Calculated properties

hexagonal Mg2LaTe3F (P-6m2), +2.4% biaxial (0001) strain at constant perpendicular cell length; PBE0@PBE; calculated electronic band gap 3.33 eV
CuAlTe2 (P3m1); BLYP; calculated electronic band gap 0.00 eV [experimental value: CuAlTe2 (I-42d): band gap = 2.06 eV]
trigonal Pb4SiC3 (P3m1), at a pressure of 4 GPa; LDA; calculated electronic band gap 0.00 eV
tetragonal Sr2ZrSnO6 (P4/mmm), at a pressure of 3 GPa; LDA; calculated electronic band gap 2.22 eV
trigonal K2AgBr3 (P-3m1); PBE0; calculated electronic band gap 4.13 eV
orthorhombic PtNiSi2 (Pmn21), +3% strain along [010], no Poisson relaxation; vdW-DF-cx; calculated electronic band gap 0.00 eV
tetragonal KScTi2O6 (I-42m); PW91; calculated electronic band gap 2.07 eV
monoclinic GeSi5 (Pm), strained +1.2% in shear between [010] and [001]; GFN1-xTB (tight binding); calculated electronic band gap 0.23 eV
Cs2SnBr3I3 (Fmm2), +2.25% biaxial strain in the (001) plane; LAK; calculated electronic band gap 0.99 eV [experimental value: unstrained Cs2SnBr3I3 (cubic, Fm-3m): band gap = 1.43 eV]
Zr2Si3C5 (P3m1); r2SCAN; calculated electronic band gap 1.13 eV
orthorhombic KBiRu2O6 (Imm2); HSE06; calculated electronic band gap 0.00 eV
cubic strontium stannate (Pm-3m), [001] axis strained uniaxially by +2%; HSE06@PBE; calculated electronic band gap 2.53 eV [experimental value: unstrained SrSnO3 (Pnma): band gap = 3.9 eV (powder, 295 K, UV-Vis-NIR reflectance)]
InAlZnO4 (R3m); HSE06; calculated electronic band gap 3.59 eV
BaTiO3 (Amm2), at 4 GPa; PW91; calculated electronic band gap 2.17 eV [experimental value: BaTiO3 (phase not stated) at ambient pressure: band gap = 3.41 eV (polycrystal, thermal gap extrapolated to 0 K from high-temperature redox enthalpies, high-temperature equilibrium conductivity)]
tetragonal Mg2SnCdS4 (P4/mmm); r2SCAN; calculated electronic band gap 0.00 eV
theta-alumina; HSE06@PBE; calculated electronic band gap 6.29 eV [experimental value: band gap = 7.4 eV (θ)]